Simulation summary

## BrLaSe (P4/nmm, tetragonal)
HSE06+D3 results
calculated E<sub>g</sub> (direct): 1.579 eV

## ordered Mg<sub>0.6</sub>Zn<sub>0.4</sub>O (R-3m, rhombohedral), under an applied pressure of 6 GPa
PBEsol+D3(BJ) results
calculated E<sub>g</sub> (direct): 3.100 eV

## ordered MgS<sub>0.4</sub>Te<sub>0.6</sub> (I-4m2, tetragonal), shear strain of +1.8% between the [110] and [001] directions
HSE12 results
calculated E<sub>g</sub> (direct): 3.413 eV

## ordered In<sub>0.5</sub>Ga<sub>0.5</sub>P<sub>0.5</sub>Sb<sub>0.5</sub> (P222<sub>1</sub>, orthorhombic), fixed InGaPAs cell
LDA results
remark: doubtful: the gap is so narrow that the bands may be crossed or inverted
calculated E<sub>g</sub> (direct): 0.114 eV

## cubic BN, +1.6% equibiaxial strain in (110)
HSE06 results
calculated E<sub>g</sub> (direct): 10.02 eV
expt.: BN (hexagonal (h-BN), P63/mmc): smallest direct gap 6.45 eV (film, doped, 300 K, photocurrent excitation spectroscopy)

## I<sub>6</sub>SnTlY (P312, trigonal), fixed YTlGeI<sub>6</sub> cell
r2SCAN results
calculated E<sub>g</sub> (direct): 2.978 eV

## RbZnSb (P63/mmc)
M06-SX results
calculated E<sub>g</sub> (direct): 1.082 eV

## AuCd2InS4 (I-42m)
HISS results
calculated E<sub>g</sub> (direct): 1.639 eV
hole effective mass (harmonic mean over directions): 0.439 mₑ

## AgTlI2 (I4/mcm), at 4 GPa
DD-r²SCANH results
calculated E<sub>g</sub> (direct): 2.105 eV

## MgSe (P4<sub>2</sub>/mnm, tetragonal), shear strain of +2.25% between the [001] and [110] directions
PBEsol results
calculated E<sub>g</sub> (direct): 2.500 eV
expt.: unstrained MgSe (zinc blende, F-43m): band gap 4.05 eV (300 K)

## Sr2NH (P-3m1)
PBEsol results
calculated E<sub>g</sub> (direct): 1.804 eV

## BiFS (P6<sub>3</sub>mc, hexagonal)
PBEsol+SOC results
calculated E<sub>g</sub> (direct): 1.348 eV

## ScCdInO4 (R3m)
rev-vdW-DF2 results
calculated E<sub>g</sub> (direct): 1.237 eV

## ordered Mg<sub>0.5</sub>Zn<sub>0.5</sub>O (P4/mmm, tetragonal)
HSE06 results
calculated E<sub>g</sub> (direct): 4.669 eV
expt.: Mg0.5Zn0.5O (alloy, P63mc): band gap 4.5 eV (film)

## CrVO4-type GaO<sub>4</sub>P, fixed AlPO<sub>4</sub> cell
HSE06 results
calculated E<sub>g</sub> (direct): 6.072 eV
expt.: unstrained GaO4P (P3121): band gap 7.1 eV

## AlBGa<sub>2</sub>P<sub>4</sub> (I-42m, tetragonal)
DD-r²SCANH results
calculated E<sub>g</sub> (direct): 1.939 eV

## wurtzite AsGa (P6<sub>3</sub>mc, hexagonal), -1.5% equibiaxial strain in (11-20)
SCAN0 results
calculated E<sub>g</sub> (direct): 2.109 eV
expt.: unstrained AsGa (F-43m): band gap 1.43 eV (bulk)

## CLi<sub>2</sub>N<sub>2</sub> (I4/mmm, tetragonal)
B3PW91 results
calculated E<sub>g</sub> (direct): 5.525 eV

## α-SSn (Pnma, orthorhombic), ε_[010] = -1.5%, uniaxial
B3PW91 results
calculated E<sub>g</sub> (direct): 2.270 eV
expt.: unstrained SSn (orthorhombic, Pnma): smallest direct gap 1.3 eV (approximate)

## half-Heusler ScPdSb (F-43m)
mTASK results
calculated E<sub>g</sub> (direct): 1.385 eV

## Ba<sub>4</sub>OP<sub>2</sub> (Cmce, orthorhombic), ε<sub>biax</sub> = +1% in the (001) plane, all other strains zero
HSE06 results
calculated E<sub>g</sub> (direct): 1.633 eV
ΔE vs. the undeformed cell: 1.806 meV atom⁻¹
⟨σ<sub>∥</sub>⟩ (tension positive): 0.893 GPa

## ordered Sc<sub>0.25</sub>In<sub>0.25</sub>Al<sub>0.5</sub>N (R-3m, rhombohedral), ε<sub>biax</sub> = -3.6% in the (0001) plane, all other strains zero
HSE06 results
calculated E<sub>g</sub> (direct): 3.392 eV

## BiKNa<sub>2</sub>O<sub>4</sub> (I-42m, tetragonal)
DD-RSH-CAM results
calculated E<sub>g</sub> (direct): 4.881 eV

## CdNaSb (P4/nmm, tetragonal)
LDA results
remark: doubtful: the gap is so narrow that the bands may be crossed or inverted
calculated E<sub>g</sub> (direct): 0.056 eV

## ordered ZnS<sub>0.25</sub>Te<sub>0.75</sub> (P3m1, trigonal)
PBEsol results
calculated E<sub>g</sub> (direct): 0.413 eV

## ordered PbSe<sub>0.8</sub>Te<sub>0.2</sub> (R-3m, rhombohedral), under an applied pressure of 2 GPa
LDA results
calculated E<sub>g</sub> (direct): 0.358 eV

## ordered Hg<sub>0.75</sub>Mg<sub>0.25</sub>Se<sub>0.25</sub>Te<sub>0.75</sub> (Pmm2, orthorhombic)
evGW0@r²SCAN results
calculated E<sub>g</sub> (direct): 0.484 eV

## HgS (Pmmn, orthorhombic), fixed HgSe cell
r²SCAN0 results
calculated E<sub>g</sub> (direct): 1.484 eV
expt.: unstrained HgS (red HgS, P3121): band gap 2.1 eV

## Cs2RbAlCl6 (Fm-3m)
WC results
calculated E<sub>g</sub> (direct): 4.619 eV

## CdO (P63mc)
HSE06 results
calculated E<sub>g</sub> (direct): 1.021 eV
expt.: CdO (rocksalt, Fm-3m): smallest direct gap 2.3 eV (optical band gap)

## Br<sub>3</sub>Te (Cm, monoclinic), under an applied pressure of 1 GPa
LC-ωPBE results
calculated E<sub>g</sub> (direct): 7.300 eV

## Sn2SSe3 (Pm)
HSE06+D3(BJ) results
calculated E<sub>g</sub> (direct): 1.556 eV